Within vdW-DF-cx, GaRhZr [Pnma] is found to have a volume of 16.7 Å³ per atom. Sr3Al2O6 [I4/mmm] (-2.4% biaxial strain in the (100) plane) was studied in HSE, where its calculated smallest direct gap equals 4.054 eV. Measurements on unstrained Sr3Al2O6 (Pa-3) find a band gap of 6.3 eV. Within GGA-PBEsol, TiScNa₂S₄ [P2/m] is found to have a volume of 18.7 Å³ per atom. Within HSE, Sn₂LiNaCl₆ [R3] is found to have a mean electron mass of 1.16 electron masses. Within r2SCAN-L, C6H9NO4S [P21/c] (at 2 GPa) is found to have a calculated smallest direct gap of 3.778 eV. Ge₄SeTe₃ [Pm] (+0.8% uniaxial strain along [100]) was studied in GW (G0W0@HSE06), where its calculated smallest direct gap equals 0.478 eV. Within MACE-MPA-0 (machine-learned potential), ZrTi3Se6Te2 [P3m1] (remark: doubtful: it includes the strain energy of another functional's geometry) is found to have an energy of formation of -1.07 eV per atom. Within GGA-PBEsol, rutile vanadium dioxide (-2.25% uniaxial strain along [110], other dimensions held) is found to have a density of states within about 0.2 eV of the Fermi level of 0.497 states/eV per atom, a spin polarisation near the Fermi level of 80.78 %, a largest spin moment on one atom of 0.866 μB, an energy relative to the unstrained cell of 8.616 meV/atom and a uniaxial stress, positive in tension of -13.21 GPa. ZnCa₂Ge [Fm3̄m] (on the lattice of Ca2ZnSn) was studied in GGA-PBEsol, where its longitudinal speed of sound in a polycrystal equals 4.192 km/s, its transverse speed of sound in a polycrystal equals 2.701 km/s and its elastic Debye temperature equals 299.5 K. Within PET-OMAD-S (machine-learned potential), Al₆CuCoPt₄ [I4/mmm] (+1% biaxial strain in the (001) plane) is found to have a volume of 13.7 Å³ per atom. BiBa₃As₄ [Immm] (+0.75% uniaxial strain along [001]) was studied in rVV10, where its density of states within about 0.2 eV of the Fermi level equals 0.408 states/eV per atom, its energy relative to the unstrained cell equals 0.258 meV/atom and its uniaxial stress, positive in tension equals 0.324 GPa. calcium hydride [P4₂/mnm] was studied in r²SCAN, where its energy of formation equals -0.55 eV per atom. Measurements on CaH2 (Pnma) find a formation enthalpy of -181.5 kJ/mol (single crystal, 298 K). Within LDA, Na₃Rb₂Br₅ [C2/m] (+1% uniaxial strain along [001]) is found to have a calculated smallest direct gap of 3.639 eV. Within GGA-PBEsol, aluminum antimonide [Cmcm] is found to have a density of states within about 0.2 eV of the Fermi level of 0.342 states/eV per atom, a mean Fermi velocity of 8.598 10⁵ m/s, a shear modulus (Hill average) of 30.09 GPa, a Young's modulus (Hill average) of 76.83 GPa, an energy relative to the Pa-3 structure of 33.35 meV/atom and a Poisson's ratio (Hill average) of 0.277. Experiment gives AlSb (F-43m) a shear modulus of 31.9 GPa, a Young's modulus of 83 GPa (polycrystal, 298 K) and a Poisson's ratio of 0.268 (isotropic average of measured elastic constants). Ta₄BaS₆ [P4/mmm] was studied in SevenNet-0 (machine-learned potential), where its bulk modulus equals 98 GPa. Within GGA-PBEsol, Al₂MgGeO₆ [R3̄] is found to have an energy of formation of -2.65 eV per atom. Within r²SCAN, MnFeCoNi [R3m] (+1.5% biaxial strain in the (0001) plane) is found to have a net moment of 2.09 μB per atom. When unstrained MnFeCoNi (fcc, Fm-3m) is measured, the saturation moment per atom is 0.19 μB (as-cast, not at 0 K). Within PET-OMAD-S (machine-learned potential), SrMoSe4 [I41/amd] is found to have an elastic constant C11 of 43.82 GPa, an elastic constant C12 of 7.90 GPa, an elastic constant C13 of 16.62 GPa, an elastic constant C33 of 69.04 GPa and an elastic constant C44 of 5.79 GPa. Within PET-OMat-S (machine-learned potential), TiHfSiGe [P2₁/m] is found to have an energy of formation of -0.70 eV per atom. Mo₃TiSe₂Te₆ [P3m1] (-0.5% biaxial strain in the (0001) plane) was studied in r²SCAN, where its density of states within about 0.4 eV of the Fermi level equals 0.261 states/eV per atom. Pd₄Mo [I4/m] was studied in r²SCAN, where its lattice constant a equals 6.215 Å, its lattice constant c equals 3.849 Å, its density equals 11.65 g/cm³ and its mean distance to the nearest neighbour equals 2.721 Å. Within GGA-PBEsol, La5ScAs6 [C2/m] is found to have an energy of formation of -1.47 eV per atom. HgCu₂SiS₄ [I4̄2m] (at 2 GPa) was studied in GGA-PBEsol, where its hole mass (harmonic mean over directions) equals 0.349 m_e. V₂HgCdO₆ [P1] was studied in HSE, where its calculated band gap equals 2.21 eV. Within HSE, cubic potassium tantalate (started as P4mm) is found to have a bulk modulus of 214 GPa. As measured, it has a bulk modulus of 235 GPa (cubic perovskite, adiabatic). Ag₂Ni₃Co [P3m1] was studied in EAM (force field), where its elastic constant C44 equals 36.14 GPa, its Poisson's ratio (Hill average) equals 0.352, its longitudinal speed of sound in a polycrystal equals 4.349 km/s, its transverse speed of sound in a polycrystal equals 2.080 km/s and its elastic Debye temperature equals 293.4 K. sulfur dioxide [Aea2] (at 1 GPa) was studied in rev-vdW-DF2, where its hole mass (harmonic mean over directions) equals 1.768 m_e. Within HSE03, Pt₉Co₂Mn [P4/mmm] is found to have a density of states within about 0.4 eV of the Fermi level of 0.597 states/eV per atom, a spin polarisation near the Fermi level of -3.93 % and a largest spin moment on one atom of 4.337 μB. Ni₅Ru [Amm2] was studied in MACE-MPA-0 (machine-learned potential), where its energy of formation equals 0.08 eV per atom. Within r²SCAN, Sn₃Br₄I₂ [P3̄m1] (+2% biaxial strain in the (0001) plane) is found to have a hole mass (harmonic mean over directions) of 1.159 m_e. NbVS2Se2 [P-3m1] (spins alternating (0001) planes) was studied in optB86b-vdW, where its net moment equals 0.00 μB per atom. Within HSE, Co₃Sc₆AsP₂ [C2] (at 5 GPa) is found to have a density of states within about 0.4 eV of the Fermi level of 0.371 states/eV per atom.